DFT results

Q: What does PET-OMat-S (machine-learned potential) give for Cs2BaZrS4 (space group P-3m1)?
A: The G<sub>VRH</sub> is 11.73 GPa, the Young's modulus E in the Hill approximation is 30.54 GPa, the elastic constant C<sub>11</sub> is 42.68 GPa, the elastic constant C<sub>12</sub> is 23.08 GPa, the elastic constant C<sub>13</sub> is 13.47 GPa and the elastic constant C<sub>33</sub> is 45.65 GPa.

Experiment gives unstrained SrTiO3 (cubic perovskite, Pm-3m) a highest zone-centre phonon of 546 cm⁻¹ (earlier experimental reports).
Task: estimate the DFT (PBE) result for orthorhombic strontium titanium trioxide (SrTiO<sub>3</sub>) (space group Amm2, #38) (ε<sub>biax</sub> = -1% in the (010) plane) (remark: without LO-TO splitting).
Answer: ω<sub>max</sub>(Γ) 539 cm⁻¹

Task: estimate the SevenNet-l3i5 (machine-learned potential) result for tetragonal Ga<sub>2</sub>PSb (space group P-4m2, #115) (with the lattice vectors of Ga<sub>2</sub>AsSb).
Answer: B<sub>0</sub> 40 GPa

Q: What does DFT-LDA give for cubic manganese disilicide (MnSi<sub>2</sub>) (space group Fm-3m, #225)?
A: The DOS near E<sub>F</sub> (about ±0.2 eV) is 1.076 states/eV per atom, the average electron speed at the Fermi level is 3.458 10⁵ m/s and the maximum atom-resolved spin moment is 0.000 Bohr magnetons.

Q: What does rev-vdW-DF2 give for monoclinic scandium lutetium aluminum oxide ScLuAl<sub>2</sub>O<sub>6</sub> (space group P2<sub>1</sub>/c, #14) (under an applied pressure of 3 GPa)?
A: The calculated band gap is 3.12 eV.

Q: What does DFT (PBE) give for monoclinic indium gallium oxide InGaO<sub>3</sub> (space group Cm, #8)?
A: The distance from oxygen to the closest atom in its first coordination shell is 1.899 Å and the maximum first-shell bond length around oxygen is 2.226 Å.

In experiments on C (diamond, Fd-3m), the smallest direct gap is 7.3 eV.
Q: What does GW (G0W0@PBEsol) give for 4H diamond (carbon) (space group P6<sub>3</sub>/mmc, #194)?
A: The calculated direct band gap is 7.003 eV.

Task: estimate the r2SCAN meta-GGA result for Ti6GaPb (space group P-6m2).
Answer: formation energy -0.21 eV atom⁻¹

Experimentally, TaN (phase not stated) has a formation enthalpy of -58.2 kcal/mol (298 K).
Task: estimate the DFT-LDA result for hexagonal tantalum(III) nitride (TaN) (space group P6<sub>3</sub>mc, #186).
Answer: formation energy -1.07 eV atom⁻¹

Task: estimate the DFT (PBEsol) result for trigonal InGaNSb (space group P3m1, #156).
Answer: unit cell dimension a 3.870 Å, c lattice constant 6.604 Å, density 6.208 g/cc, mean nearest-neighbour distance 2.183 Å, distance from antimony to the closest atom in its first coordination shell 2.573 Å and maximum first-shell bond length around antimony 2.875 Å

Q: What does DFT (PBE) give for Cu2Co3Ni3 (space group R-3m)?
A: The DOS near E<sub>F</sub> (about ±0.2 eV) is 1.347 states/eV per atom, the DOS spin polarization near E<sub>F</sub> is -75.97 % and the maximum atom-resolved spin moment is 1.932 Bohr magnetons.

Q: What does PW91 give for A15 Cr<sub>3</sub>Ge (under uniaxial strain of -3% in the [110] direction)?
A: The DOS near E<sub>F</sub> (about ±0.2 eV) is 0.735 states/eV per atom.

Q: What does DFT (PBEsol) give for orthorhombic hafnium tantalum oxide HfTa<sub>3</sub>O<sub>8</sub> (space group Pmmm, #47) (under uniaxial strain of -1.5% in the [010] direction)?
A: The unit cell dimension a is 3.007 Å, the lattice parameter b is 6.792 Å, the c lattice constant is 6.941 Å, the density is 9.948 g/cc, the mean nearest-neighbour distance is 2.014 Å and the distance from oxygen to the closest atom in its first coordination shell is 1.986 Å.

Q: What does MACE-MPA-0 (machine-learned potential) give for trigonal gadolinium scandium oxide (GdScO<sub>3</sub>) (space group P3m1, #156)?
A: The elastic constant C<sub>11</sub> is 222.0 GPa, the elastic constant C<sub>12</sub> is 142.7 GPa, the elastic constant C<sub>13</sub> is 92.62 GPa, the elastic constant C<sub>33</sub> is 161.9 GPa and the elastic constant C<sub>44</sub> is 70.05 GPa.

Task: estimate the HSE06 hybrid DFT result for LiVSe2 (space group R-3m).
Answer: maximum atom-resolved spin moment 1.834 Bohr magnetons

Task: estimate the DFT (PBEsol) result for rhombohedral magnesium cadmium mercury sulfide Mg<sub>2</sub>Cd<sub>2</sub>HgS<sub>5</sub> (space group R3m, #160) (under uniaxial strain of -1.5% in the [0001] direction).
Answer: volume per atom 23.9 Å3/atom

Q: What does SevenNet-l3i5 (machine-learned potential) give for Pd3Bi2O2 (space group R-3m)?
A: The elastic constant C<sub>44</sub> is 28.93 GPa, the polycrystalline Poisson's ratio ν (Hill average) is 0.384, the polycrystalline longitudinal sound velocity is 3.463 km s⁻¹, the isotropic aggregate V<sub>S</sub> is 1.503 km s⁻¹ and the Debye temperature from elastic wave velocities is 189.4 K.

Q: What does DFT (PBE) give for rhombohedral vanadium niobium nitride VNb<sub>3</sub>N<sub>4</sub> (space group R-3m, #166) (under an applied pressure of 8 GPa)?
A: The volume per atom is 10.0 Å3/atom.

Task: estimate the PET-OMat-S (machine-learned potential) result for tetragonal lanthanum yttrium aluminum oxide LaYAl<sub>2</sub>O<sub>6</sub> (space group I-42m, #121) (under uniaxial strain of +1.6% in the [100] direction).
Answer: volume per atom 10.8 Å3/atom

Q: What does DFT (PBE) give for hexagonal intermetallic Cu<sub>2</sub>CdSn (space group P-6m2, #187) (ε<sub>biax</sub> = -1.2% in the (11-20) plane) (remark: doubtful)?
A: The ΔE vs. the undeformed cell is 1.226 meV per atom.

Experiment gives SrC2 (I4/mmm) a volume of 19.09 Å³/atom (diffraction).
Q: What does CHGNet 0.3.0 (machine-learned potential) give for tetragonal strontium acetylide?
A: The volume per atom is 19.2 Å3/atom.

Q: What does DFT (PBEsol) give for rhombohedral indium gallium phosphide In<sub>3</sub>GaP<sub>4</sub> (space group R3m, #160) (under uniaxial strain of -1.5% in the [0001] direction)?
A: The CBM effective mass is 0.08 m₀.

Q: What does WC give for a nanosheet of Ga4TeSeS2 (isotropic in-plane strain of +1%)?
A: The calculated direct band gap is 1.325 eV.

Task: estimate the GFN1-xTB (tight binding) result for SiGe (space group P-6m2).
Answer: elastic constant C<sub>44</sub> 28.75 GPa

In experiments on unstrained BN (cubic), the electronic permittivity is 4.5 (polycrystal, 298 K, hot-pressed compact of crystallites, infrared reflectivity oscillator analysis).
Q: What does DFT (PBEsol) give for wurtzite boron nitride (under uniaxial strain of -3% in the [11-20] direction)?
A: The min. optical phonon freq. at Γ (imag. as negative) is 467.9 cm⁻¹ and the ε<sub>∞</sub> (isotropic average) is 4.637.

Q: What does BLYP give for rhombohedral cobalt nickel germanide CoNi<sub>3</sub>Ge<sub>4</sub> (space group R3, #146)?
A: The formation energy is 0.02 eV atom⁻¹.

Q: What does DFT-LDA give for orthorhombic Pb<sub>3</sub>SeO<sub>6</sub> (space group Cmcm, #63)?
A: The volume per atom is 18.3 Å3/atom.

Q: What does r2SCAN meta-GGA give for a two-dimensional crystal of vanadium(IV) telluride (VTe<sub>2</sub>) (+2% equibiaxial in-plane strain) (remark: doubtful)?
A: The magnetic moment per atom is 0.44 μB/atom.

Q: What does PET-OMat-S (machine-learned potential) give for cubic intermetallic AuGa<sub>3</sub> (space group Pm-3n, #223)?
A: The formation energy is -0.04 eV atom⁻¹.

In experiments on PbTiO3 (P4mm), the formation enthalpy is -286.5 kcal/mol (distorted CaTiO3 type, 298 K).
Task: estimate the r2SCAN meta-GGA result for macedonite (lead(II) titanate) (remark: doubtful: it includes the strain energy of another functional's geometry).
Answer: formation energy -2.59 eV atom⁻¹

When unstrained ZnSe (F-43m) is measured, the volume is 22.55 Å³/atom (diffraction).
Q: What does PET-OMAD-S (machine-learned potential) give for zinc monoselenide (ZnSe) (ε<sub>biax</sub> = -2.25% in the (110) plane)?
A: The volume per atom is 21.8 Å3/atom.

In experiments on Te (P3221), the volume is 33.77 Å³/atom (diffraction).
Task: estimate the PET-MAD-S 1.6 (machine-learned potential) result for orthorhombic tellurium (Te) (space group Pmc2<sub>1</sub>, #26) (remark: doubtful).
Answer: volume per atom 32.4 Å3/atom